DFT results

We ran r²SCAN+D3(BJ) on PdNO₂Br₆ in Cmmm (at a pressure of 1.5 GPa) and found that its unit-cell edge length a is 7.864 angstrom, its cell length b is 8.884 angstrom, its unit-cell edge length c is 6.806 angstrom, its density is 4.413 g/cm³, its ⟨d_NN⟩ is 2.058 angstrom and its average first-shell bond length around the Br site is 2.458 angstrom.

We ran PET-OMAD-S (machine-learned potential) on Pd3Ag in Cmmm and found that its volume is 15 Å³/atom.

We ran DD-PBE0 on Cd₅HgZn₂Te₈ in P3m1 and found that its calculated electronic band gap is 1.0 eV.

We ran r²SCAN+SOC on VPt in P4/nmm and found that its volume is 14 Å³/atom. When VPt (P4/mmm) is measured, the volume is 14.08 Å³/atom (diffraction).

We ran r2SCAN on LaY₅Al₄ in P4/mmm and found that its volume is 26 Å³/atom.

We ran LDA on Sc₂Mn₂Ni₃Ru in Fmmm and found that its DOS within ~0.2 eV of E_F is 0.659 states/eV per atom, its spin polarisation in the vicinity of the Fermi level is -9.64 % and its largest atomic spin magnetic moment is 3.324 Bohr magnetons.

When Sr₃GeO in Imma is calculated with HSE06, the electron effective mass is 0.14 m₀.

We ran sX-LDA on antiperovskite K₃OI and found that its calculated electronic band gap is 2.0 eV.

We ran r2SCAN on Au₂Al₂Se₃Te in C2 and found that its unit-cell edge length a is 12.64 angstrom, its cell length b is 6.029 angstrom, its unit-cell edge length c is 6.092 angstrom, its density is 6.557 g/cm³, its ⟨d_NN⟩ is 2.464 angstrom and its angle β between the conventional lattice vectors a and c is 117.6 °.

We ran r2SCAN on BaZrAsPO8 in Cm (-0.8% biaxial strain in the (001) plane) and found that its volume is 15 Å³/atom.

We ran r2SCAN on FePdCu₂ in P4mm (under uniaxial strain of +2% in the [100] direction, other dimensions fixed) and found that its DOS within ~0.2 eV of E_F is 0.513 states/eV per atom, its average v_F is 4.864 10⁵ m/s, its spin polarisation in the vicinity of the Fermi level is -44.51 %, its largest atomic spin magnetic moment is 3.219 Bohr magnetons, its strain-induced change in total energy is 3.712 meV per atom and its tension-positive uniaxial stress is 4.585 GPa.

When SrCu₃Ag₂ in P6/mmm is calculated with AM05, the volume is 18 Å³/atom.